According to CAM-B3LYP, Al$_2$Ga$_6$Se$_5$S$_3$ (space group P3m1) (at a pressure of 4 GPa) has a calculated smallest valence-to-conduction band gap at the same k-point of 5.028 eV.

According to PET-OMat-S (machine-learned potential), AlRuCo (space group P3m1) (lattice fixed to that of CoAgAl) has a c$_{44}$ of 46.05 GPa, a Poisson's ratio (Hill) of 0.276, a polycrystalline longitudinal elastic wave velocity v$_l$ of 4.897 km s⁻¹, a polycrystalline transverse sound velocity of 2.723 km s⁻¹ and a Debye temperature Θ$_D$ from the average sound velocity of 367.6 K.

At the DFT-PBEsol level, Al$_5$Co$_2$ (space group P6$_3$/mmc) (biaxially strained by -0.8% in the (11-20) plane) shows a DOS near E$_F$ (about ±0.4 eV) of 0.284 states/eV per atom, a strain energy of 1.557 meV per atom and an average in-plane normal stress (+ tensile, − compressive) of -2.289 GPa.

At the r2SCAN+rVV10 level, β-SnS (space group Cmcm) (-0.8% uniaxial strain along [010]) shows a V/N of 24 Å³/atom. In experiments on unstrained SnS (Pnma), the volume is 24.31 Å³/atom (diffraction).

At the SCAN+rVV10 level, wurtzite InAs (space group P63mc) (+0.8% biaxial strain in the (10-10) plane) shows a calculated bandgap of 0.0 eV. As measured, InAs (wurtzite, P63mc) has a band gap of 0.44 eV (nanostructure, 300 K, polarized photocurrent spectroscopy).

According to DFT-r2SCAN, PdPt$_2$Co (space group P4/mmm) (lattice fixed to that of CoPt$_2$Ni) has a DOS near E$_F$ (about ±0.2 eV) of 0.819 states/eV per atom, a mean carrier speed at the Fermi energy of 4.697 10⁵ m/s, a spin polarization around the Fermi energy of -46.66 % and a maximum spin magnetic moment on a single atom of 2.189 μB.

At the DFT-PBEsol level, GaInZn$_3$Se$_6$ (space group R3) shows a calculated bandgap of 1.0 eV.

According to DFT (LDA), PtNi3 (space group I4/mmm) (spins ferromagnetic) (remark: doubtful: it includes the strain energy of another functional's geometry) has a heat of formation of 0.0 eV per atom.

According to DFT-r2SCAN, PdPtFe$_4$ (space group F-43m) (↑↑↓↓ spin order) has a net spin moment of 0.0 μB/atom.

According to r2SCAN+D3(BJ), C6H8N2 (space group P21/c) (at 1.5 GPa) has a calculated smallest valence-to-conduction band gap at the same k-point of 2.880 eV.

According to HSE12s, Ga$_4$Au$_3$PdY$_2$ (space group P-4m2) has a DOS near E$_F$ (about ±0.2 eV) of 0.401 states/eV per atom.

According to DFT-PBEsol, CsPbInBr5Cl (space group P1) (at 1.5 GPa) (remark: doubtful) has a ρ$_{calc}$ of 5.385 g/cc, a minimum distance from In to its nearest neighbors of 2.557 Å, a maximum first-shell In–neighbour separation r$_{max}$ of 2.709 Å and a ΔV/V$_0$ of -24.29 %.

At the PET-OMat-S (machine-learned potential) level, Ga$_4$Pd$_3$AuSr$_2$ (space group P-4m2) (remark: without LO-TO splitting) shows a maximum zone-center phonon frequency (no LO-TO splitting) of 179 cm^-1.

At the DFT-HSE06 level, K2CuAuCl6 (space group I4/mmm) (+0.5% biaxial strain in the (001) plane) (remark: doubtful: the step to a band edge, which was taken from another method's bands, may not hold here) shows a calculated bandgap of 1.1 eV.

At the PET-MAD-S 1.6 (machine-learned potential) level, InNbH5 (space group Imma) shows a lowest q = 0 optical phonon frequency ν$_{opt}$ (minus sign if imaginary) of -635.6 cm^-1.

At the mBEEF level, ZnSc$_2$GdN (space group P4/mmm) shows a DOS near E$_F$ (about ±0.2 eV) of 0.661 states/eV per atom, a spin polarization around the Fermi energy of -32.77 % and a maximum spin magnetic moment on a single atom of 6.980 μB.